We ran LDA on Ga3InP2Sb2 (P-4m2) (keeping the InGa3P2As2 lattice) (remark: doubtful: the gap is so narrow that the bands may be crossed or inverted) and found that its theoretical direct gap Eg,dir is 0.028 eV.
When Ba2SrNa (F-43m) is calculated with PBEsol, the ħω_p (directional average) is 2.764 eV, the ⟨ρλ⟩ (orientational average) is 20.20 10⁻¹⁶ Ω m² and the Poisson's ratio νH in the Hill approximation is 0.335.
We ran HSE06 on copper germanium telluride (Imm2) (under biaxial strain of +1% in the (010) plane) and found that its DOS near EF (about ±0.2 eV) is 0.072 states/eV per atom, its strain energy is 1.779 meV atom⁻¹ and its mean biaxial stress (tension positive) is 1.025 GPa.
When PtTe5 (P2/m) is calculated with HISS, the theoretical Eg is 0.00 eV.
We ran PBEsol on Nb2TaGe6 (C222) and found that its compression modulus is 161 GPa.
When Nb5Ag (Cmmm) is calculated with HSE06, the lowest zone-centre optic mode frequency (negative when imaginary) is 97.32 cm-1.
When Zn3BeS2Se2 (Amm2) is calculated with PBEsol, the electron effective mass is 0.18 mₑ.
We ran SevenNet-l3i5 (machine-learned potential) on tetrapalladium sulfide (P-42_1c) (ε_[110] = +1%, uniaxial) (remark: without LO-TO splitting) and found that its highest phonon wavenumber at q = 0 (without LO–TO splitting) is 261 cm-1.
We ran PBEsol on TlMgRbF4 (I4mm) (under biaxial strain of +1.2% in the (001) plane) and found that its low-frequency dielectric constant is 17.3.
When Zn2HgMgSe4 (P-4m2) is calculated with HSE06, the D_calc is 5.477 g/cm3, the mean nearest-neighbor separation is 2.517 angstrom, the lattice parameter a is 4.149 angstrom, the unit cell dimension c is 11.82 angstrom and the average Se-site bond length (4 nearest neighbors) is 2.549 angstrom.
We ran SCAN+rVV10 on SnHf2S4Se2 (P-3m1) and found that its formation energy per atom is -1.32 eV/atom.
When SnNi3N (Pm-3m) (under biaxial strain of -1.5% in the (111) plane) is calculated with r2SCAN, the DOS near EF (about ±0.2 eV) is 0.613 states/eV per atom, the strain energy is 2.550 meV atom⁻¹ and the mean biaxial stress (tension positive) is -2.355 GPa.
When Al3ZnCa2 (R-3m) is calculated with PBEsol, the formation energy per atom is -0.33 eV/atom.
When TlTeS (Cmcm) (pressurized to 4.5 GPa) is calculated with HSE06 (remark: doubtful: it relaxed to a cell whose proportions differ from the given one's by over 8%), the DOS near EF (about ±0.2 eV) is 0.124 states/eV per atom.
We ran PBEsol on AlInAsSb (R3m) and found that its theoretical Eg is 0.00 eV.
We ran HSE06 on GaCdAsO (R3m) and found that its theoretical Eg is 0.00 eV.
We ran PBEsol on SnZnBa (P6_3/mmc) (remark: doubtful) and found that its phonon-limited basal-plane resistivity at 300 K is 50.96 μΩ cm, its phonon contribution to the c-axis resistivity at 300 K is 188.7 μΩ cm, its electron-phonon mass enhancement parameter λ is 0.173 and its electronic mean free path ℓ at 300 K is 10.46 nm.
When VClBr3 (Pmn2_1) (pressurized to 4 GPa) is calculated with r²SCAN+D3(BJ), the magnetic moment per atom is 0.20 Bohr magnetons per atom.
We ran PBEsol on Nb2Ta (Cmmm) (remark: without LO-TO splitting) and found that its highest phonon wavenumber at q = 0 (without LO–TO splitting) is 209 cm-1.
When silver aluminum selenide (P4_2/m) is calculated with PBEsol, the V/N is 28.1 A^3/atom. In experiments on AgAlSe2 (I-42d), the volume is 23.83 Å³/atom (diffraction).
We ran HSE06 on Ga5P2As2Sb (R3m) and found that its V/N is 23.0 A^3/atom.
We ran r2SCAN on Heusler GaCo2Fe ((001) biaxial strain, ε∥ = +2.4%, ε⊥ = 0) and found that its mean nearest-neighbor separation is 2.495 angstrom, its minimum distance from Co to its nearest neighbors is 2.495 angstrom and its longest Co bond length in the first coordination shell is 2.495 angstrom.
We ran LDA on HgPd3 (I4/mmm) (keeping the Pd3In lattice) and found that its DOS near EF (about ±0.2 eV) is 1.016 states/eV per atom and its average Fermi velocity is 2.412 10⁵ m/s.
When Ta2MnFeRu4 (I4/mmm) is calculated with PBEsol, the compression modulus is 246 GPa.
We ran LDA on InGa2AlAs4 (Amm2) (-3% uniaxial strain along [100]) and found that its theoretical Eg is 0.00 eV.
We ran SCAN on AlGaZnTa (I-4m2) and found that its DOS near EF (about ±0.2 eV) is 0.311 states/eV per atom and its average Fermi velocity is 6.112 10⁵ m/s.
We ran M06-SX on BiLi4K2Sb (Pmm2) (ε_[001] = -0.75%, uniaxial) and found that its theoretical Eg is 1.05 eV.
We ran MS-PBEl on ordered Hf0.5Ti0.5Ir3 (Fm-3m) and found that its DOS near EF (about ±0.4 eV) is 0.700 states/eV per atom and its ΔH_mix relative to TiIr3 (Pm-3m) and HfIr3 (Pm-3m) is 13.75 meV atom⁻¹.
When SnCd2S2Te (P3m1) is calculated with PBEsol, the V/N is 23.2 A^3/atom.
When TiNbCN (P-6m2) (keeping the NbMoCN lattice) is calculated with HSE06, the DOS near EF (about ±0.2 eV) is 0.287 states/eV per atom.
When Cu4FeS4 (I-42m) (pressurized to 4.5 GPa) is calculated with r2SCAN, the DOS near EF (about ±0.2 eV) is 0.296 states/eV per atom, the spin polarization P close to the Fermi level is 95.52 % and the highest spin magnetic moment among all atomic sites is 3.210 μB.
When Y5SbP4 (Immm) (+2.25% shear strain between [010] and [001]) is calculated with LDA, the theoretical Eg is 0.00 eV.